Compound & Symmetry & Case & experiment & Functional & Remark & Result \\
\hline
SrPbHf$_2$O$_6$ & Imm2, #44 & - & - & r2SCAN & - & theoretical E$_g$^dir 4.170 eV \\
Nb2MoO8 & P1 & +2.4% biaxial strain in the (001) plane & - & LDA & - & volume 14.0 Å3/atom \\
Zr$_2$Co$_2$Cu & Immm, #71 & - & - & r2SCAN & - & ΔH$_f$ -0.18 eV atom⁻¹ \\
V$_4$ZnCuC$_2$ & P$\bar{6}$m2, #187 & - & - & PBEsol & doubtful: the average over energy may be far from the value at the Fermi level itself, and can even change the other way & density of electronic states g(E) within roughly 0.2 eV on either side of the Fermi level 0.712 states/eV per atom \\
zinc-blende BP & F-43m & -3% biaxial strain in the (110) plane & unstrained BP (F-43m): volume = 11.77 Å³/atom (diffraction) & PET-OMat-S (machine-learned potential) & - & volume 11.1 Å3/atom \\
LaZrZn2Sb2 & P-3m1 & - & - & HSE06 & - & volume 23.3 Å3/atom \\
AgCu$_2$Al & I$\bar{4}$m2, #119 & - & - & r2SCAN & - & in-plane ρλ product 7.780 10⁻¹⁶ Ω m²; c-axis resistivity–mean free path product 8.791 10⁻¹⁶ Ω m² \\
Cu$_2$GeSSe$_2$ & Imm2, #44 & - & - & PBEsol & - & Debye characteristic temperature from elastic data 284.5 K \\